Simulation summary

Q: What does DFT-LDA give for monoclinic zirconium vanadium telluride (ZrV2Te4) (space group C2/m)?
A: The density of electronic states g(E) within roughly 0.2 eV on either side of the Fermi level is 0.881 states/eV per atom and the largest atomic spin magnetic moment is 1.347 μB.

Q: What does PBEsol+DMFT give for hexagonal Nb-Mn-Al compound NbMnAl (space group P63/mmc) (using the NbMnGa cell parameters)?
A: The computed electronic band gap is 0.00 eV.

Task: estimate the HSE06 hybrid DFT result for rhombohedral Lu4Si3GeO14 (space group R-3m).
Answer: ΔHf -3.12 eV atom⁻¹

Q: What does r2SCAN meta-GGA give for tetragonal ZrSnSe2S2 (space group P-4) (at 6 GPa)?
A: The change in cell volume is -20.31 %.

Q: What does MEAM (force field) give for wurtzite AlN (space group P63mc)?
A: The volume is 10.4 Å3/atom.
When AlN (P63mc) is measured, the volume is 10.43 Å³/atom (diffraction).

Q: What does PBE0 give for orthorhombic Sn3Mg2Se2Te3 (space group Immm) (under biaxial strain of +1.5% in the (001) plane, other dimensions fixed)?
A: The computed electronic band gap is 1.32 eV.

Task: estimate the HSE06 hybrid DFT result for LiVSe2 (space group R3m).
Answer: volume 16.5 Å3/atom

Q: What does r2SCAN meta-GGA give for cubic SrCu3Ge4O12 (space group Im-3) (biaxially strained by +1% in the (001) plane)?
A: The magnetization M is 0.15 μB per atom.